1. rhombohedral BaBiO3 (R-3): SCAN+rVV10 mean atomic volume 16.5 A^3/atom [experimental value: volume 16.52 Å³/atom (diffraction)]
2. hexagonal Ti5Ta (P-62m): SevenNet-0 (machine-learned potential) mean atomic volume 17.6 A^3/atom
3. ErOF (R-3m), +2% biaxial strain in the (0001) plane: DFT (PBEsol) mean atomic volume 13.0 A^3/atom
4. tetragonal Nb8Au (I4/mmm): DFT (r2SCAN) mean atomic volume 17.9 A^3/atom
5. monoclinic Fe2Pt6CuAg (Cm): PET-OMat-S (machine-learned potential) mean atomic volume 14.9 A^3/atom
6. tetragonal Ti2CrIr2NiIn2 (P-4m2): DFT (PBEsol) mean atomic volume 15.0 A^3/atom
7. Hg2BeSeTe2 (P3m1): DFT (r2SCAN) mean atomic volume 29.3 A^3/atom
8. Mo2AlC MAX phase: DFT (PBEsol) mean atomic volume 13.0 A^3/atom